Computed values

## trigonal O6RaSb2 in P-31m
DFT-PBEsol results
frequency of the lowest Γ-point optical mode (negative values denote imaginary frequencies): 75.93 cm⁻¹

## rhombohedral Ge2MgO8Zn3 in R-3m
DFT-PBEsol results
cell volume per atom: 10.3 Å³ per atom

## trigonal Al2Au2LaZn in P-3m1
DFT (LDA) results
DOS within ~0.2 eV of EF: 0.525 states/eV per atom

## RbPS3 in Immm
DFT-r2SCAN results
cell length a: 7.028 Å
lattice constant b: 8.631 Å
c: 9.340 Å
expt.: a = 6.953 Å (single crystal, 223 K, single-crystal X-ray diffraction, on the paper's own axes)